Calculations on an orthorhombic RhYGe(110) slab (Pnma, No. 62) (thickness t = 5.4 Å) with HSE06 yield a calculated band gap of 0.00 eV.

Calculations on monoclinic Ga5N3As2 (C2, No. 5) with PBE0 yield a calculated band gap of 2.10 eV.

With r2SCAN, we obtain for a tetragonal ZrScP2(110) slab (P4/mmm, No. 123) (thickness t = 5.2 Å) a calculated band gap of 0.00 eV.

With HISS, we obtain for a monoclinic YCaO2Cl(010) slab (C2/m, No. 12) (thickness t = 7.9 Å) a calculated band gap of 5.53 eV.

Calculations on the (010) surface of W2Mo (Cmcm) (13.3 Å film) with r2SCAN yield a calculated band gap of 0.00 eV.

Calculations on a cubic HgCs2F6(110) slab (Fm-3m, No. 225) (thickness t = 9.6 Å) with HSE06 yield a calculated band gap of 0.00 eV.

Calculations on the (0001) surface of Hf6In2N (P-3m1) (15.3 Å film) with r2SCAN yield a calculated band gap of 0.00 eV.

With HSEsol, we obtain for tetragonal Zn5Hf4Ca (P4/mmm, No. 123) a calculated band gap of 0.00 eV.

With PBEsol+D3(BJ), we obtain for a sheet of CdCl2 (R-3m) (5 layers) a calculated band gap of 3.52 eV. Measurements on bulk CdCl2 (R-3m) find a band gap of 6.4 eV (single crystal, near-normal-incidence reflectance).

With r2SCAN, we obtain for an orthorhombic V5Ti(100) slab (Cmmm, No. 65) (thickness t = 6.5 Å) a calculated band gap of 0.00 eV.

With PBEsol, we obtain for a (100)-oriented film of Ga3Co4V (roughly 8 Å in thickness, a {110} face of the cubic parent, outermost cobalt substituted with copper) a calculated band gap of 0.00 eV.

Calculations on the (110) surface of WSnS3Se (Imm2) (5.1 Å film) with LDA yield a calculated band gap of 0.00 eV.